DFT results

an optimally tuned hybrid with spin-orbit coupling gives Ga₈O₅(BO₄)(BO₃)₃ in Cm, #8 a computed band gap of 6.47 eV. Measurements on Ga8O5(BO4)(BO3)3 (C2/m) find a band gap of 4.46 eV (powder, hydrothermal synthesis).

HSE gives Mg2GaPN4 in Pmn21 a computed band gap of 4.05 eV.

HSE predicts that beta-CdP₂ in P4₃2₁2, #96 has a computed band gap of 2.14 eV. In experiments on it, the band gap is 2.02 eV (single crystal, 293 K).

HSE predicts that Ca3Zr2O7 in I4/mmm has a computed band gap of 4.63 eV.

HSEsol predicts that Bi₂TiO₅ in Cmc2₁, #36 has a computed band gap of 3.87 eV.

an optimally tuned hybrid with spin-orbit coupling gives RbCuPdSe5 in P21/m a computed band gap of 1.96 eV.

DD-RSH-CAM with spin-orbit coupling predicts that Pb₃TiO₅ in Pmm2, #25 has a computed band gap of 2.93 eV.

an optimally tuned hybrid with spin-orbit coupling predicts that Ga₂Al₄O₉ in C2/m, #12 has a computed band gap of 7.02 eV.

r2SCANh predicts that Hf2TiO6 in P42/mnm has a computed band gap of 4.01 eV.

r2SCAN+rVV10 predicts that Th₄Ge₃S in R3̄m, #166 has a computed band gap of 0.00 eV.

HSE predicts that Bi₆SnO₁₂ in R3̄, #148 has a computed band gap of 0.00 eV.

DD-r2SCANH with spin-orbit coupling gives BaZr(BO3)2 in R-3c a computed band gap of 7.73 eV.

r2SCAN+rVV10 predicts that Ca2LaZn in I4/mmm has a computed band gap of 0.00 eV.

r²SCAN gives Ru₃Al₂B₂ in Cmmm, #65 a computed band gap of 0.00 eV.

r²SCAN predicts that Hf2(CN2)N2 in P-3m1 has a computed band gap of 2.79 eV.

DD-r2SCANH with spin-orbit coupling gives ordered Cd₀.₅Zn₀.₅GeP₂ in I4̄, #82 a computed band gap of 1.83 eV.

DD-RSH-CAM with spin-orbit coupling predicts that ordered CdSn₀.₅Ge₀.₅P₂ in I4̄, #82 has a computed band gap of 1.42 eV.

HSE predicts that Ce5Nb2O12 in C2/m has a computed band gap of 0.16 eV.

DD-r2SCANH with spin-orbit coupling gives zinc-blende Ge₀.₅Si₀.₅ a computed band gap of 1.02 eV. Experiment gives Ge0.5Si0.5 (alloy, amorphous) an optical gap of 1.45 eV (film, hydrogenated a-Si,Ge:H, about 50 at.% Ge, glow discharge, Tauc plot).

HSE06 with spin-orbit coupling predicts that Bi₂MoO₆ in Cmce, #64 has a computed band gap of 1.02 eV. When Bi2MoO6 (aurivillius, Pca21) is measured, the band gap is 2.7 eV.

an optimally tuned hybrid with spin-orbit coupling predicts that ThPtSn in F-43m has a computed band gap of 0.78 eV.

HSE gives Lu₂Sn₂O₇ in Fd3̄m, #227 a computed band gap of 4.46 eV.

r2SCAN0 predicts that AlAsO3 in R-3 has a computed band gap of 6.22 eV.

GW (G0W0@r2SCAN) predicts that Sr5NbN5 in Pbcm (start: r²SCAN) has a computed band gap of 2.18 eV.

HSE gives ordered Mg₀.₈Cd₀.₂Se in P3m1, #156 a computed band gap of 2.62 eV.

DD-RSH-CAM with spin-orbit coupling predicts that Sr3Al3NbSi2O14 in P321 has a computed band gap of 7.78 eV.

HSE06+D3 predicts that Pb₄SnTeS₄ in R3m, #160 has a computed band gap of 0.50 eV.

r²SCAN gives YTa₂Al₄ in I4/mmm, #139 a computed band gap of 0.00 eV.

DD-RSH-CAM with spin-orbit coupling predicts that ZnBe2Te3 in Cc has a computed band gap of 2.66 eV.

DD-r2SCANH with spin-orbit coupling gives ZnBeSi2N4 in I-4 a computed band gap of 5.64 eV.

r²SCAN gives In₆Ti₂O₁₃ in R3̄, #148 a computed band gap of 3.07 eV.

HSE predicts that Cd₂SiS₄ in I4̄2m, #121 has a computed band gap of 3.17 eV.